DFT results

Calculations on FePSe4 [C2/m] with rev-vdW-DF2 yield an average volume per atom of 20.0 Å3/atom.

Calculations on SnCdMg4S6 [P2/m] with BLYP yield a hole conductivity effective mass (directional harmonic mean) of 0.637 mₑ.

Calculations on Si3As4 [P-43m] with PBE0 yield a calculated bandgap of 1.65 eV.

With r2SCAN+rVV10, we obtain for Sn2MgBr6 [C2/m] a K_0 of 19 GPa.

Calculations on Zn2PbO3 [Immm] (P = 5 GPa) with r2SCAN yield an average volume per atom of 12.2 Å3/atom.

Calculations on FeMn3Co4 [Im-3m] with PBEsol yield a calculated bandgap of 0.00 eV.

With r2SCAN+D3(BJ), we obtain for C6NH6Br3 [P21/m] (-3% biaxial strain in the (001) plane) a maximum distance from H to its first-shell neighbors of 1.085 angstrom.

With GW (G0W0 from r2SCAN), we obtain for PtTi4S10 [C2/m] a calculated lowest direct bandgap of 1.095 eV.

Calculations on Lu2S3 [Pnma] with SCAN+rVV10 yield a calculated lowest direct bandgap of 0.907 eV.

Calculations on Co2Y3Si3 [C2/m] with MACE-MPA-0 (machine-learned potential) yield a formation energy per atom of -0.61 eV/atom.

With PBEsol, we obtain for TmCsS2 [R-3m] ((0001) biaxial strain, ε_∥ = +2%, ε_⊥ = 0) (remark: doubtful: the reference from which the result counts may be unsound) an E_strained − E_unstrained of -2.492 meV/atom.

With r2SCAN, we obtain for Al2Ga5Sb7 [I-4m2] (-2.4% strain applied along the [001] axis) a hole conductivity effective mass (directional harmonic mean) of 0.100 mₑ, an E_strained − E_unstrained of 3.265 meV/atom and a longitudinal stress in uniaxial tension (+) or compression (−) of -1.442 GPa.

Calculations on SnMgP2O8 [C2/m] ((010) biaxial strain, ε_∥ = +1%, ε_⊥ = 0) with HSE06+BSE yield an E_b (lowest direct exciton) of 0.724 eV and an index of refraction n at a wavelength of 589 nm accounting for electron-hole attraction of 1.786.

With MACE-MPA-0 (machine-learned potential), we obtain for Mo2PbMgO8 [I-4] (remark: without LO-TO splitting) a top zone-centre optical mode of 846 1/cm.

With rVV10, we obtain for 2H-TaS2 [P63/mmc] a formation energy per atom of -1.15 eV/atom. Experimentally, it has a formation enthalpy of -354 kJ/mol, or -1.223 eV/atom (powder, Kubaschewski's thermochemical tables).

With N12, we obtain for Al4In2N3Sb3 [P3m1] an average volume per atom of 18.3 Å3/atom.